First-principles data

Crystal & Space group & System & Theory & Remark & Result & experimental value \\
\hline
tetragonal NaAgC$_{2}$ & P4/mmm, No. 123 & - & MGGAC & - & m$_{e}$* 0.38 m0 & - \\
tetragonal V$_{3}$Si (trivanadium silicide) & P4/mmm, No. 123 & - & r²SCAN+SOC & - & density of states within about 0.2 eV of the Fermi energy 0.858 states/eV per atom; average electron speed at the Fermi level 2.464 10⁵ m/s & - \\
HfIr2B2 & I4/mmm & - & MACE-MPA-0 (machine-learned potential) & - & cell volume per atom 12.2 Å3/atom & - \\
triclinic TlHPbF$_{6}$ & P1, No. 1 & - & GGA-PBEsol & - & m$_{e}$* 0.75 m0 & - \\
InAsS3 & C2/m & - & PET-OMAD-S+D3(BJ) (machine-learned potential) & - & cell volume per atom 20.7 Å3/atom & - \\
tetragonal AlSc$_{2}$Hf & P4/mmm, No. 123 & - & GGA-PBEsol & - & density of states within about 0.2 eV of the Fermi energy 0.886 states/eV per atom; average electron speed at the Fermi level 3.031 10⁵ m/s; arithmetic mean of the Voigt and Reuss shear moduli 51.16 GPa; E$_{Hill}$ 127.2 GPa; elastic modulus C$_{11}$ 148.9 GPa; elastic modulus C$_{12}$ 28.33 GPa & - \\
3R-WSe2 & R3m & -0.5% biaxial strain in the (0001) plane & GFN1-xTB (tight binding) & doubtful: it relaxed to a cell whose proportions differ from the given one's by over 8% & calculated energy gap 1.32 eV & unstrained WSe2 (2H, P63/mmc): band gap 1.3 eV (time-resolved ARPES) \\
TiTaP & Pmmn & on the lattice of TiVP & rVV10 & - & calculated energy gap 0.00 eV & - \\
rhombohedral Na$_{2}$ZnO$_{2}$ & R-3m, No. 166 & - & r²SCAN & - & crystallographic density D$_{x}$ 3.208 g/cc; average nearest-neighbor distance ⟨d$_{NN}$⟩ 2.171 Å; a 3.310 Å; Zn-site bond length averaged over the 6 nearest neighbours 2.220 Å & - \\
monoclinic In$_{5}$Al$_{3}$P$_{8}$ & Cm, No. 8 & - & MACE-MPA-0 (machine-learned potential) & without LO-TO splitting & highest Γ-point phonon frequency 417 1/cm & - \\
rhombohedral RbNaSn$_{2}$Cl$_{6}$ & R3, No. 146 & in the KNaSn$_{2}$Cl$_{6}$ lattice & B3PW91 & - & calculated energy gap 4.31 eV & - \\
rhombohedral K$_{2}$AuH & R-3m, No. 166 & - & WC & without LO-TO splitting & highest Γ-point phonon frequency 563 1/cm & - \\
orthorhombic GaAlAsSb & Pmm2, No. 25 & -1.6% isotropic strain within the (001) plane & HSE & - & calculated direct gap E$_{g}$,dir 1.038 eV & - \\
hexagonal Ti$_{3}$W$_{3}$Ge$_{2}$Si & P-62m, No. 189 & - & r²SCAN-L & - & calculated energy gap 0.00 eV & - \\
cubic Au$_{7}$Sn & Fm-3m, No. 225 & - & r²SCAN & - & formation enthalpy 0.01 eV/atom & - \\
rhombohedral Cd$_{4}$S$_{3}$Te & R3m, No. 160 & - & HSE & - & cell volume per atom 27.7 Å3/atom & - \\